Computed values

compound & symmetry & system & functional & remark & result & experiment \\
\hline
SrAl$_{2}$O$_{4}$ & Ama2 & N$_\text{O}$ center (site 1 of 3), 12.5% N & r2SCAN+SOC & doubtful & calculated largest eigenvalue gap in the neighborhood of the Fermi level 2.248 eV & undoped SrAl2O4 (P21): optical gap = 6.5 eV (onset of fundamental absorption in VUV spectra) \\
Sc$_{6}$ZnTe$_{2}$ (10$\bar{1}$0) surface & P$\bar{6}$2m & 20.0 Å film & DFT-LDA & - & N(E) within ~0.2 eV of E$_{F}$ 1.357 states/eV per atom & - \\
Hf$_{2}$PdSi$_{2}$ (100) surface & Immm & 7.6 Å film & DFT-LDA & - & calculated E$_{gap}$ 0.00 eV & - \\
InGa$_{5}$AlAs$_{7}$ & R3m & V$_\text{As}$ (q = 0) center (site 7 of 7), 42-atom cell, from the pure elements & rMS-RPBEl & doubtful: it includes the strain energy of another functional's geometry & E$_{f}$ 3.20 eV & - \\